First-principles data

Compound & Symmetry & System & Method & Remark & Result & experiment \\
\hline
Ag$_2$SnWO$_6$ & R-3 & - & r2SCAN meta-GGA & - & average volume per atom 12.1 Å³ per atom & - \\
HfSi5N8 & I-4 & - & DFT-LDA & doubtful: it includes the strain energy of another functional's geometry & enthalpy of formation -1.52 eV atom⁻¹ & - \\
alpha-quartz SiO$_2$ & P3$_2$21 & - & r2SCAN meta-GGA & - & average volume per atom 12.6 Å³ per atom & volume = 12.54 Å³/atom (diffraction) \\
Fe4Co3Pd & Im-3m & -1.5% uniaxial strain along [111] & DFT-LDA & - & net magnetic moment μ 2.01 Bohr magnetons per atom & - \\
Ba2CaAs2 & Cmc21 & +1.2% biaxial strain in the (001) plane & GGA-PBEsol & - & electron band mass 0.37 m_0 & - \\
InGaN2 & P3m1 & - & MACE-MPA-0 (machine-learned potential) & - & enthalpy of formation -0.19 eV atom⁻¹ & - \\
D022 HfAl$_3$ & - & - & MACE-MPA-0 (machine-learned potential) & - & K$_0$ 118 GPa & - \\
GeWO$_5$ & I4mm & - & GGA-PBEsol & - & enthalpy of formation -1.79 eV atom⁻¹ & - \\
GeSb$_2$Te$_4$ & I-4m2 & - & SevenNet-0 (machine-learned potential) & - & average volume per atom 32.5 Å³ per atom & - \\
Sr$_2$TiNbO$_6$ & I4/m & - & GGA-PBEsol & - & average DOS within approximately ±0.2 eV of the Fermi level 0.211 states/eV per atom & - \\
Ni$_3$Co$_3$Al$_2$ & P-6m2 & - & SevenNet-l3i5 (machine-learned potential) & without LO-TO splitting & highest Γ-point phonon frequency 338 cm^-1 & - \\
Au$_7$GeSi & P3m1 & - & GGA-PBE & - & average volume per atom 18.0 Å³ per atom & - \\
Si5C4Ge & Imm2 & -3% uniaxial strain along [010] & r2SCAN meta-GGA & - & a-axis length 3.160 Å; unit-cell edge length b 15.94 Å; unit-cell parameter c 4.650 Å; crystallographic density D$_x$ 3.703 g cm⁻³; average nearest-neighbour interatomic distance 1.929 Å; minimum first-shell distance around Si 1.879 Å & - \\
WMo3S8 & Cm & +0.5% uniaxial strain along [001] & PBE+D3(BJ) & - & static dielectric constant κ 12.9 & - \\
SnTeO4 & Pnma & - & GGA-PBEsol & without LO-TO splitting & highest Γ-point phonon frequency 780 cm^-1 & - \\
ordered Cd$_{0.25}$Hg$_{0.75}$Te & P-4m2 & shear strain of +4.5% between the [100] and [001] directions & WC & without LO-TO splitting & highest Γ-point phonon frequency 157 cm^-1 & - \\